With PET-MAD-S 1.6 (machine-learned potential), we obtain for CaHgP in No. 189 an average volume per atom of 22.5 Å³ per atom. Calculations on Te5Se3 in I4/mmm with DFT (PBEsol) yield an average volume per atom of 27.6 Å³ per atom. With DFT (PBEsol), we obtain for SiZr in No. 194 an average volume per atom of 20.1 Å³ per atom. Measurements on SiZr (Cmcm) find a volume of 17.49 Å³/atom (diffraction). With PET-MAD-S 1.6 (machine-learned potential), we obtain for BaCaSi₄ in No. 20 an average volume per atom of 23.3 Å³ per atom. Calculations on C49 HfSi₂ in No. 63 with DFT (PBEsol) yield an average volume per atom of 16.0 Å³ per atom. In the lab, it shows a volume of 16.23 Å³/atom (diffraction). Calculations on Ni₂ScSi₂ in No. 139 with PET-OMat-S (machine-learned potential) yield an average volume per atom of 13.9 Å³ per atom. Calculations on MoS₂Te₂W in No. 8 with rev-vdW-DF2 yield an average volume per atom of 22.2 Å³ per atom. Calculations on Mn₄Se₃Te in No. 38 with PBE+D3(BJ) yield an average volume per atom of 18.9 Å³ per atom. With PBEsol+D3, we obtain for 1T-SnSe2 in P-3m1 an average volume per atom of 24.5 Å³ per atom. In the lab, it shows a volume of 25.64 Å³/atom (diffraction). With DFT (PBE), we obtain for GaP an average volume per atom of 21.3 Å³ per atom. In the lab, it shows a volume of 20.24 Å³/atom (diffraction). With r2SCAN meta-GGA, we obtain for La₂O₄Sr in No. 63 an average volume per atom of 17.4 Å³ per atom. Calculations on Al₃GaS₂SeTe in No. 1 with DFT-LDA yield an average volume per atom of 24.9 Å³ per atom. Calculations on BaGaSn₄ in No. 156 with r2SCAN meta-GGA yield an average volume per atom of 29.1 Å³ per atom. With DFT (PBEsol), we obtain for AgAl₂CuSe₄ in No. 82 an average volume per atom of 22.7 Å³ per atom. With DFT (PBEsol), we obtain for Hf₂O₈SiZr in No. 82 an average volume per atom of 10.5 Å³ per atom. Calculations on NaCl-type NdO with DFT (PBE) yield an average volume per atom of 16.0 Å³ per atom. Calculations on InGaAs2 in P3m1 with PET-OMat-S+D3(BJ) (machine-learned potential) yield an average volume per atom of 25.8 Å³ per atom. With MACE-MPA-0 (machine-learned potential), we obtain for In2GaTe3 in Immm an average volume per atom of 29.3 Å³ per atom. With DFT (PBE), we obtain for corundum-type In2O3 in R-3c an average volume per atom of 13.2 Å³ per atom. Measurements on it find a volume of 12.61 Å³/atom (diffraction). With MACE-MPA-0+D3(BJ) (machine-learned potential), we obtain for BaO₆SrTiZr in No. 25 an average volume per atom of 13.8 Å³ per atom. With SevenNet-l3i5 (machine-learned potential), we obtain for O₆Pb₂SnZr in No. 25 an average volume per atom of 14.7 Å³ per atom. With PET-OMat-S (machine-learned potential), we obtain for Ga₂ScZr in No. 47 an average volume per atom of 18.9 Å³ per atom. With r2SCAN meta-GGA, we obtain for CdMgS₂ in No. 156 an average volume per atom of 24.0 Å³ per atom. Calculations on PbCdSSe in R3m with PET-MAD-S 1.6 (machine-learned potential) yield an average volume per atom of 28.9 Å³ per atom. With DFT (PBEsol), we obtain for ReSTe in No. 216 an average volume per atom of 21.0 Å³ per atom. Experiment gives ReSTe (F-43m) a volume of 21.19 Å³/atom (diffraction). Calculations on PtNi in C2/m with DFT (PBE) yield an average volume per atom of 13.4 Å³ per atom. With PET-MAD-S 1.6 (machine-learned potential), we obtain for epsilon-Ag3Sn in Pmmn an average volume per atom of 18.9 Å³ per atom. Experiment gives it a volume of 18.49 Å³/atom (diffraction). Calculations on NbTiO4 in I-4m2 with PET-OMat-S (machine-learned potential) yield an average volume per atom of 12.9 Å³ per atom. Calculations on Si with r2SCAN meta-GGA yield an average volume per atom of 20.1 Å³ per atom. When it is measured, the volume is 20.02 Å³/atom (diffraction). With MACE-MPA-0 (machine-learned potential), we obtain for Cu₅W in No. 182 an average volume per atom of 12.6 Å³ per atom. With r2SCAN meta-GGA, we obtain for O₄SbV in No. 119 (remark: not the ground state) an average volume per atom of 12.2 Å³ per atom. Calculations on Ge₃Si₂Sn in No. 31 with DFT (PBEsol) yield an average volume per atom of 23.5 Å³ per atom.